DFT results

crystal & symmetry & case & expt. & method & remark & result \\
\hline
ZrTiSi2 & Pmn21 & (100) surface, 5.6 Å film & - & WC & doubtful: it includes the strain energy of another functional's geometry & surface energy σ 2.0 J/m2 \\
wurtzite cadmium sulfide & - & - & formation enthalpy = -161.9 kJ/mol (hexagonal) & PBE & - & formation enthalpy -0.6 eV/atom \\
MoPtNi & Imm2, no. 44 & (100)-oriented surface, 6.7 Å film & - & RPBE & - & calculated Eg 0.0 eV \\
HfTi₂C₃ & P3̄m1, no. 164 & Zr on the Hf site (Zr_Hf), 1 in 4 & - & MACE-MPA-0 (machine-learned potential) & - & substitutional energy 0.4 eV \\
RuAl₂ & P3̄m1, no. 164 & (101̄0)-oriented surface, 14.8 Å film & - & PBE & doubtful: it includes the strain energy of another functional's geometry & surface energy σ 1.6 J/m2 \\
ordered In₀.₇₅Ga₀.₂₅P & P1, no. 1 & Zn on the In site (Zn_In) (site 3 of 3), 1 in 12 & - & r2SCAN & doubtful & substitutional energy 0.7 eV \\
chromium(III) oxychloride (CrOCl) & - & sheet & - & PBE & - & ionization potential 5.5 eV \\
KGdOSe & R3m, no. 160 & (112̄0)-oriented surface, 7.7 Å film & - & PBE & - & ⟨dNN⟩ 2.454 angstrom; film thickness t from the outermost nuclear positions 8.123 angstrom; minimum atomic pair distance r_min 2.158 angstrom \\
HfSi2 & - & (110) film, about 11 Å thick, with Ti for the outermost Hf & - & PBE & - & ⟨dNN⟩ 2.509 angstrom; vertical distance between the top and bottom atoms 9.211 angstrom; first-neighbor distance from a substitutional site to the film's host atoms 2.499 angstrom \\
ordered Mo₀.₅W₀.₅Te₂ & C2/m, no. 12 & sheet, 2 layers & - & PBE0@PBE & - & calculated Eg 2.1 eV \\
ordered GaP₀.₄As₀.₆ & Cm, no. 8 & - & - & PBEsol & - & average electron effective mass 0.06 m_e \\
ordered Ge₀.₇₅Sn₀.₂₅ & P3̄m1, no. 164 & - & - & PBEsol & - & lattice constant a 4.165 angstrom; c lattice constant 13.68 angstrom; density 5.438 g/cm3; ⟨dNN⟩ 2.503 angstrom; d_min (non-H atoms only) 2.463 angstrom \\
TaMoSe4 & P-6m2 & neutral Mo-on-Se antisite (next to 3 Ta), 24-atom cell & - & rev-vdW-DF2 & - & electronic DOS in a window of about ±0.4 eV centered on the Fermi energy 0.229 states/eV per atom \\
SrPd2As2 & P4/mmm & In substituting for Pd, 8.33% In & - & r2SCAN & - & lattice constant a 4.256 angstrom; c lattice constant 5.782 angstrom; mean dopant–neighbour distance over the 4 closest atoms 2.730 angstrom; change in average atomic volume 3.341 % \\
SrZn₂N₂ & P3̄m1, no. 164 & (112̄0)-oriented surface, 7.1 Å film & bulk SrZn2N2 (P-3m1): band gap = 1.6 eV (powder) & HSE06@PBE & - & calculated lowest direct bandgap 1.399 eV \\
Na₄TlCl₄Br & R3̄m, no. 166 & - & - & PBEsol & - & mh* (harmonic average over directions) 4.164 m_e; Hill-averaged shear modulus GH 12.79 GPa; modulus of elasticity (Hill average) 32.68 GPa; elastic stiffness c11 38.55 GPa; elastic stiffness c12 14.02 GPa \\
Pt3Ge2 & Cmcm & - & Pt3Ge2 (Pnma): volume = 15.83 Å³/atom (diffraction) & PET-OMAD-S (machine-learned potential) & - & average volume per atom 16 A^3/atom \\
BaSrMoO4 & I4mm & - & - & PBE & - & average volume per atom 15 A^3/atom \\
Cd3SSe2 & P-3m1 & (11-20) surface, 3.9 Å film & - & RPBE & - & ionization potential 5.1 eV \\
NiCu₂ & I4/mmm, no. 139 & - & - & PW91 & doubtful & electronic DOS in a window of about ±0.2 eV centered on the Fermi energy 0.678 states/eV per atom \\
pyrite-type palladium disulfide & - & Cl on the S site (Cl_S), 1 in 16 & - & PET-OMat-S (machine-learned potential) & - & substitutional energy 0.4 eV \\
rock-salt RbH & Fm-3m & - & volume = 27.35 Å³/atom (298 K, diffraction) & PBEsol & - & average volume per atom 26 A^3/atom \\
K & Im-3m & (001) surface, 5.2 Å film & - & AM05 & doubtful & electronic DOS in a window of about ±0.2 eV centered on the Fermi energy 0.942 states/eV per atom \\
KNaH2 & P4/mmm & (110) surface, 12.8 Å film & - & PBEsol & doubtful: it includes the strain energy of another functional's geometry & surface energy σ 0.1 J/m2 \\
InSn & C2/m, no. 12 & - & - & revPBE & - & average volume per atom 28 A^3/atom \\
Nb3WC4 & Pm-3m & neutral W-on-Nb antisite, 32-atom cell, from the pure elements & - & LDA & doubtful: it includes the strain energy of another functional's geometry & ΔEf 1.7 eV \\
CdIn₄As₄Se & R3m, no. 160 & - & - & r2SCAN & doubtful: it includes the strain energy of another functional's geometry & formation enthalpy -0.4 eV/atom \\
ordered GeS₀.₅Se₀.₅ & Pmc2₁, no. 26 & sheet, 1 layer & - & LDA & - & average electron effective mass 0.27 m_e \\
ordered CdS₀.₂Te₀.₈ & Cm, no. 8 & Sb on the Cd site (Sb_Cd) (site 4 of 5), 1 in 15 & - & PBE & doubtful & substitutional energy 2.1 eV \\
BaPbS₂O₈ & Pmc2₁, no. 26 & neutral O vacancy defect (Vac_O) (site 6 of 6), 24-atom cell, from the pure elements & - & PBE & - & ΔEf 2.6 eV \\
Ru₂GaP & P2₁, no. 4 & (100)-oriented surface, 14.1 Å film & - & PET-MAD-S 1.6+D3(BJ) (machine-learned potential) & - & surface energy σ 2.7 J/m2 \\
rock-salt niobium carbide & - & (110)-oriented surface, 6.3 Å film & - & PBEsol & - & ⟨dNN⟩ 2.121 angstrom; film thickness t from the outermost nuclear positions 4.694 angstrom; minimum atomic pair distance r_min 2.076 angstrom \\